PBE predicts that hafnium titanium oxide (HfTi3O8) [Cm] (-0.75% equibiaxial strain in (001)) has a volume per atom of 13 Å^3/atom.
PBE predicts that the Tb-Al compound Tb3Al [Pm-3m] (uniaxial [111] strain of +2%, laterally clamped) has a net magnetization of 4.5 μB per atom.
LDA predicts that TiSiO4 [Cmmm] (lattice parameters set to SnSiO4 values) has a GH of 128.4 GPa, a modulus of elasticity (Hill average) of 312.3 GPa, a VRH Poisson's ratio of 0.216, a longitudinal wave velocity of the polycrystalline aggregate of 9.463 km s⁻¹ and a transverse acoustic velocity vT in polycrystalline form of 5.697 km s⁻¹.
PBE gives scandium calcium zirconium oxide (Sc2CaZrO6) [R3] a calculated band gap of 4.3 eV.
PBE predicts that niobium molybdenum nitride (NbMoN2) [P-3m1] ((10-10) in-plane biaxial strain of +2.4%, no out-of-plane cell relaxation) has a mean nearest-neighbour (NN) spacing of 2.230 Å, a minimum first-shell distance around Mo of 2.220 Å and a maximum first-shell bond length around molybdenum of 2.229 Å.
rigid-ion Morse (force field) predicts that magnesium zinc oxide (MgZnO2) [R-3m] has a K0 of 179 GPa.
PBEsol predicts that vacancy-ordered double perovskite Cs2TeI6 (+2.4% [110]/[001] shear strain) (remark: without LO-TO splitting) has a top zone-centre optical mode of 163 cm⁻¹.
Experimentally, InSe (R3m) has a C33 of 36 GPa. r²SCAN+D3(BJ)-ATM predicts that gamma-InSe [R3m] has a c33 of 28.36 GPa, a c44 of 8.59 GPa and a VRH Poisson's ratio of 0.262.
PET-OMAD-S (machine-learned potential) predicts that B1 YAs (at 1.5 GPa) (remark: without LO-TO splitting) has a top zone-centre optical mode of 187 cm⁻¹.
GLLB-SC gives KSbN2O8 [R-3] (+3% equibiaxial strain in (0001)) a calculated minimum direct band gap of 3.945 eV.
revPBE gives the Mg-Au-Ag compound Mg2AuAg [Fm-3m] (+3% equibiaxial strain in (111)) (remark: doubtful) a strain energy Es of 14.93 meV per atom.
PBE predicts that TiSeTe [P-6m2] (lattice parameters set to MoSeTe values) has a mean density of states in a window of roughly ±0.2 eV centred on EF of 0.720 states/eV per atom.
PET-OMat-S (machine-learned potential) predicts that the Y-Au-Mg-Sn compound Y2Au2MgSn [P3m1] has a GH of 21.82 GPa, a modulus of elasticity (Hill average) of 58.81 GPa, a c11 of 101.5 GPa, a c12 of 77.35 GPa, a c13 of 43.76 GPa and a c33 of 72.27 GPa.
When Sr2PbO4 (Pbam) at ambient pressure is measured, the volume is 15.47 Å³/atom (diffraction). PET-OMat-S (machine-learned potential) predicts that strontium lead oxide (Sr2PbO4) [I4/mmm] (at 4 GPa) has a volume per atom of 16 Å^3/atom.
r²SCAN predicts that cadmium mercury selenide (CdHg3Se4) [P-43m] (-1.5% equibiaxial strain in (001)) has a strain energy Es of 1.544 meV per atom and a mean biaxial stress (tension positive) of -0.563 GPa.
PBEsol predicts that lead zirconium hafnium oxide (Pb2ZrHfO6) [P4mm] (at 7.5 GPa) has a volume per atom of 14 Å^3/atom.